First-principles data

Within TM, tetragonal Ca2Ni11PdV2 (I4/mmm, no. 139) is found to have a calculated band gap Eg of 0.00 eV.
Within HSE06, rhombohedral Co7Cu2Y3 (R-3m, no. 166) (fixed Y3Co7Pt2 cell) is found to have a calculated band gap Eg of 0.00 eV.
tetragonal CSe2 (carbon diselenide) (P42/mnm, no. 136) (P = 0.5 GPa, starting from P41212) was studied in DD-r²SCANH, where its calculated band gap Eg equals 3.89 eV.
Within HSE06, CdHg2Zn2Se5 (R3m) is found to have a calculated band gap Eg of 0.68 eV.
Within mBJ, cubic GeSc2Se4 (Fd-3m, no. 227) is found to have a calculated band gap Eg of 1.02 eV.
Li2O (Pnma) was studied in AM05, where its calculated band gap Eg equals 5.76 eV. Experiment gives Li2O (Fm-3m) a band gap of 8.0 eV.
Within revTPSS, orthorhombic C4Si3Zr (Amm2, no. 38) is found to have a calculated band gap Eg of 0.82 eV.
CsH (Pm-3m) (+3% biaxial strain in the (111) plane) was studied in WC, where its calculated band gap Eg equals 2.48 eV. As measured, CsH (Fm-3m) has a band gap of 4.4 eV (at zero pressure).
monoclinic CuNiRh6 (C2/m, no. 12) was studied in GGA-PBEsol, where its calculated band gap Eg equals 0.00 eV.
trigonal RhRu (P-3m1, no. 164) (+1% strain applied along the [11-20] axis) was studied in GGA-PBEsol, where its calculated band gap Eg equals 0.00 eV.
Within CAM-B3LYP, tetragonal In3NaP2Te2 (P-4m2, no. 115) (fixed AgIn3P2Te2 cell) is found to have a calculated band gap Eg of 4.26 eV.
CsLi2AsO4 (I-42m) was studied in r²SCANh, where its calculated band gap Eg equals 5.10 eV.